Calculated properties

compound, symmetry, case, method, remark, theoretical smallest direct gap [eV], measured
K1 Nb1 S3, "R3m, No. 160", -, HSE06@PBE, -, 2.542, -
Al1 Ga2 In3 P6, "P3m1, No. 156", ε_biax = +1.2% in the (0001) plane, HSE06@PBE, -, 1.460, -
O6 Pb1 Sr1 Ti2, "Fm-3m, No. 225", constrained to the BaSrTi2O6 lattice, r²SCAN, -, 2.309, -
ordered Hf0.5Zr0.25Ti0.25O2, "P-42m, No. 111", -, r²SCAN, -, 3.906, -
ordered AlSb0.25As0.75, "P-43m, No. 215", -, HSE, -, 1.402, -
Ca2 Lu1 O6 Ta1, "P4/mmm, No. 123", -, r2SCAN+D3(BJ), -, 0.930, -
anti-CdCl2-type Cs2O, R-3m, -, HSE06@PBE, -, 2.904, "smallest direct gap 2.2 eV (powder, 4.2 K, optical absorption)"
hafnium disulfide (HfS2), "P63mc, No. 186", -, DFT-LDA, -, 1.737, -
ordered In0.25Al0.75As, "Amm2, No. 38", ε_biax = -1% in the (010) plane, PBE0@PBE, -, 2.535, -
ordered InSe0.5S0.5, -, "2D sheet, under an in-plane biaxial strain of +1%", HSE03, -, 2.080, -
mercuric bromide (HgBr2), -, 2D sheet, HSE, -, 3.327, -
Cd1 O6 Pb1 S2, "Pm, No. 6", "+1.5% biaxial strain parallel to (001), zero out-of-plane strain", GGA-PBEsol, -, 3.116, -
B4 Cd1 Li8 O12 Sr1, "P2/m, No. 10", -, HSE06@PBE, -, 5.287, -
Ba2BiTaO6, Pmm2, "+4.5% biaxial strain in the (100) plane, other dimensions held", DFT-LDA, -, 2.003, "Ba2BiTaO6 (R-3): band gap 3.2 eV (film, 40 nm, optical absorption)"
cubic hafnia, "Fm-3m, No. 225", -, GGA-PBEsol, -, 3.692, HfO2 (phase not stated): smallest direct gap 5.9 eV
C2 Cu1 In1 O6, "R-3, No. 148", -, HSE, -, 2.131, -
B3 Ga2 N3 P2, "Cm, No. 8", -, PBE0@PBE, -, 3.486, -
artroeite (H2PbAlO2F3), -, ε_biax = +2.4% in the (001) plane, GGA-PBEsol, -, 4.614, -
wurtzite magnesium telluride, "P63mc, No. 186", "+1% biaxial strain parallel to (0001), zero out-of-plane strain", r²SCAN, -, 3.027, "unstrained MgTe (β, wurtzite, P63mc): band gap 3.49 eV (direct)"
zinc-blende CdS, F-43m, -, HSE, -, 1.735, "band gap 2.42 eV (sphalerite, 298 K)"
ordered Ge0.875Si0.125, "P3m1, No. 156", -, GGA-PBEsol, doubtful: the gap is so narrow that the bands may be crossed or inverted, 0.064, -
sodium niobate (NaNbO3), "R3m, No. 160", ε_biax = +0.8% in the (0001) plane, r²SCAN, -, 3.892, "unstrained NaNbO3 (Pbcm): smallest direct gap 4.45 eV (295 K, spectroscopic ellipsometry)"
GaAlN2, P3m1, -0.75% uniaxial strain along [0001], HSE06@PBE, -, 4.039, -
orthorhombic perovskite BTO, -, -, GGA-PBEsol, -, 2.483, "BaTiO3 (P4mm): smallest direct gap 3.05 eV (298 K, optical absorption)"